Calculated properties

Crystal	Space group	System	Method	Remark	Result	measured
Li2FeTe2	P-4m2	-	HSE03	not the ground state	largest on-site spin moment 3.587 μB	-
Ba₂CoSi₃	Fddd	-	PBE	-	largest on-site spin moment 1.050 μB	-
SbFeO3	R3c	-0.5% biaxial strain in the (0001) plane	PBEsol	-	largest on-site spin moment 3.435 μB; strain energy per atom 0.537 meV/atom; mean in-plane stress (negative in compression) -1.291 GPa	-
RbMn₂F₆	Imma	-	r²SCAN	-	largest on-site spin moment 4.470 μB	-
GeTi₂VO₈	Cmm2	on the lattice of HfTi2VO8	PBE	-	largest on-site spin moment 0.900 μB	-
BaYMn₂O₅	P4/nmm	-	PBE+U	-	largest on-site spin moment 4.380 μB	ordered moment = 2.91 μB (for Mn, powder neutron diffraction)
Ag₂MnSi₂O₆	Fdd2	-	r²SCAN	-	largest on-site spin moment 4.480 μB	-
MnTi₃O₄F₆	Fm3̄m	-	r²SCAN	-	largest on-site spin moment 4.640 μB	-
V4GaS8	F-43m	+2.4% uniaxial strain along [001]	r²SCAN	-	largest on-site spin moment 1.272 μB	V4GaS8 (R3m): ordered moment = 0.3 μB (for V, the larger of two sites' moments, at 1.5 K, by neutron diffraction, on a powder)
Mn₃FeSn₂O₈	C2/m	-	PBE+U	-	largest on-site spin moment 4.600 μB	-
AgSnFe2F9	C2/c	-	r²SCAN	-	largest on-site spin moment 4.250 μB	-
RbKMnO2	C2/c	-	PBE+U	-	largest on-site spin moment 4.460 μB	-
Na₄MnCu₃F₁₂	Im3̄m	-	PBE+U	-	largest on-site spin moment 4.450 μB	-
cubic bismuth ferrite	-	-	HSE06	-	largest on-site spin moment 4.270 μB	BiFeO3 (R3c): ordered moment = 3.75 μB (for Fe)
MnNi₄In	P6₃mc	-	PBE	-	largest on-site spin moment 3.670 μB	-
CuAlCr₄S₈	F4̄3m	+0.5% biaxial strain in the (111) plane	PBE	-	largest on-site spin moment 2.904 μB; strain energy per atom 0.378 meV/atom; mean in-plane stress (negative in compression) 0.845 GPa	unstrained CuAlCr4S8 (F-43m): ordered moment = 2.2 μB (for Cr, 2 K, powder neutron diffraction)
H₂MnO₂	-	sheet, +2% biaxial strain in its plane	PBE+D2	-	largest on-site spin moment 4.193 μB	-
Ge₂VBiS₅	P3m1	-	LDA	-	largest on-site spin moment 1.935 μB	-
Mn2SeTe	P-6m2	+0.5% biaxial strain in the (11-20) plane	BLYP	-	largest on-site spin moment 3.933 μB	-
CaV₃Rh₄O₁₂	Im3̄	-	r²SCAN	-	largest on-site spin moment 1.870 μB	-
CaFeSi2O6	C2/c	-	PBEsol	-	largest on-site spin moment 3.588 μB	-
K₅CoP₂	P6₃/mmc	-	PBE	-	largest on-site spin moment 1.620 μB	-
ReSTe	-	sheet, on the lattice of NbSTe	WC	doubtful	largest on-site spin moment 0.000 μB	-
europium(II) hydride	Fm3̄m	-	r²SCAN	-	largest on-site spin moment 6.437 μB	-
RbVF6	P42/mcm	-	PBE+U	-	largest on-site spin moment 0.000 μB	-
Ca2FeSi2O7	P-421m	-	PBE+U	-	largest on-site spin moment 3.710 μB	-
Bi₂RuFeO₆	R3	-	WC	-	largest on-site spin moment 3.539 μB	-
Rb2MnSe2O6	R-3m	-	PBE+U	-	largest on-site spin moment 4.640 μB	-
KMgCrF₆	Imma	-	r²SCAN	-	largest on-site spin moment 2.870 μB	-
ordered Cs₁.₅K₀.₅MnF₆	P4̄m2	-	r²SCAN	-	largest on-site spin moment 2.820 μB	-
Li₈MnZnSi₃	R3c	-	PBE	-	largest on-site spin moment 3.540 μB	-
VFeSb	F4̄3m	on the lattice of NbFeSb	PBEsol	-	largest on-site spin moment 0.000 μB; Voigt-Reuss-Hill Poisson ratio ν_VRH 0.328; speed of sound (longitudinal, polycrystalline) 4.902 km/s; v_t (polycrystal) 2.481 km/s; θ_D^el 321.9 K	-